Calculated properties

| Compound | Space group | System | Method | Remark | Result | measured |
|---|---|---|---|---|---|---|
| AlAsS3Se | #1 | - | DFT-PBEsol | - | elastic Debye temperature 225.2 K | - |
| Ba2CuO3 (barium copper oxide) | #71 | [001] axis strained uniaxially by +1% | DFT-r2SCAN | - | lattice constant a 3.788 Å; lattice constant b 4.105 Å; lattice constant c 13.18 Å; density 6.256 g/cm³; mean distance to the nearest neighbour 2.201 Å; shortest distance from Cu to its first shell of neighbours 1.923 Å | - |
| NbRh2Al3 intermetallic | #123 | - | optB86b-vdW | - | density of states within about 0.4 eV of the Fermi level 0.388 states/eV per atom | - |
| AgTlSe2 (silver thallium selenide) | #166 | - | DFT-HSE06 | without LO-TO splitting | highest zone-center phonon 125 cm⁻¹ | - |
| AlAsIn3N2P | #8 | - | DFT-r2SCAN | - | formation energy -0.2 eV per atom | - |
| Ag2B2Te3Se | C2 | - | DFT-r2SCAN | - | electron effective mass 0.24 electron masses | - |
| rock-salt AlP | Fm-3m | - | DFT-r2SCAN | - | density of states within about 0.2 eV of the Fermi level 0.285 states/eV per atom; mean Fermi velocity 6.424 10⁵ m/s; energy relative to the zinc blende structure 368.6 meV/atom | - |
| VW intermetallic | #227 | +1.5% (111) biaxial strain, out-of-plane dimension fixed | DFT-r2SCAN | without LO-TO splitting | highest zone-center phonon 280 cm⁻¹ | - |
| Hf3CN | R3m | - | DFT-PBEsol | - | lowest optical phonon at the zone centre (negative if imaginary) 86.18 cm⁻¹; resistivity from phonons at 300 K (in the basal plane) 74.37 μΩ cm; resistivity from phonons at 300 K (along c) 96.78 μΩ cm; electron-phonon coupling constant λ 0.901; electrons' mean free path at 300 K 2.652 nm | - |
| Cd4Mg2Se5Te | #156 | - | DFT-HSE06 | - | formation energy -0.9 eV per atom | - |
| MgCd2ZnO4 | Imma | - | MACE-MPA-0 (machine-learned potential) | - | volume 12 Å³ per atom | - |
| KLiCdO2 | P3m1 | - | DFT-PBEsol | doubtful | static dielectric constant 10 | - |
| ordered Cd0.8Hg0.2Se0.2Te0.8 | #82 | - | DFT-r2SCAN | - | computed band gap 0.8 eV | - |
| Pt4Pd3Au5 intermetallic | #8 | - | DFT-r2SCAN | - | formation energy 0.0 eV per atom | - |
| Ti2CN4 | P-3m1 | - | DFT-r2SCAN | - | density 3.692 g/cm³; mean distance to the nearest neighbour 1.646 Å; lattice constant a 3.303 Å; lattice constant c 7.796 Å; mean distance from the Ti site to its 4 nearest neighbours 1.986 Å | - |
| ScTaAg8 intermetallic | #83 | - | DFT-HSE06 | - | lowest optical phonon at the zone centre (negative if imaginary) 81.34 cm⁻¹ | - |
| LaScCu2O4 | P-3m1 | on the lattice of YScCu2O4 | EV93 | - | mean electronic relative permittivity 5.609; long-wavelength refractive index (mean over directions) 2.368; birefringence (extraordinary less ordinary index) -0.126 | - |
| LiScAuGa intermetallic | #216 | - | DFT (LDA) | - | electron effective mass 0.97 electron masses | - |
| beta-molybdenum digermanide | #139 | [001] axis strained uniaxially by -1.6% | DFT-HSE06 | - | density of states within about 0.2 eV of the Fermi level 0.059 states/eV per atom; energy relative to the unstrained cell 4.689 meV/atom; uniaxial stress, positive in tension -6.486 GPa | - |
| RhPdO2 | R-3m | - | DFT-r2SCAN | - | phonon-limited resistivity at 300 K 14 μΩ cm | resistivity = 10 μΩ cm (in the basal plane, 300 K, ion-beam-patterned bar) |
| ZnCd2Te3 (zinc cadmium telluride) | #156 | - | DFT (LDA) | - | volume 31 Å³ per atom | - |
| BaRhGe3 (barium rhodium germanide) | #107 | - | WC | - | density of states within about 0.2 eV of the Fermi level 0.395 states/eV per atom | - |
| Ti2VAlN2 (titanium vanadium aluminum nitride) | #44 | - | v2-sregTM | doubtful: the average over energy may be far from the value at the Fermi level itself, and can even change the other way | density of states within about 0.2 eV of the Fermi level 0.616 states/eV per atom | - |
| In3Au6Bi2Sb (indium gold bismuth antimonide) | #1 | - | optB88-vdW | doubtful: it includes the strain energy of another functional's geometry | formation energy 0.0 eV per atom | - |
| LuO8PSbY | #119 | - | DFT-r2SCAN | - | electron effective mass 0.62 electron masses | - |
| ordered PbSe0.25S0.5Te0.25 | #65 | - | DFT-HSE06 | - | computed band gap 0.5 eV | - |
| ordered Sn0.25Si0.75 | #31 | - | DFT-HSE06 | - | computed smallest direct gap 0.774 eV | - |
| strontium scandate (SrSc2O4) | #40 | -0.5% (010) biaxial strain | DFT-PBEsol | - | volume 17 Å³ per atom | - |
| CdB (cadmium boride) | #166 | - | DFT (LDA) | - | volume 13 Å³ per atom | - |
| hexagonal CoGeMn | #194 | [11-20] axis strained uniaxially by +1.5% | SevenNet-0 (machine-learned potential) | - | lowest optical phonon at the zone centre (negative if imaginary) -78.39 cm⁻¹ | - |
| V2Se5 (vanadium selenide) | #11 | - | rVV10 | - | formation energy -0.3 eV per atom | - |
| ordered Cd0.2Hg0.6Zn0.2S | #160 | - | DFT-PBEsol | without LO-TO splitting | highest zone-center phonon 318 cm⁻¹ | - |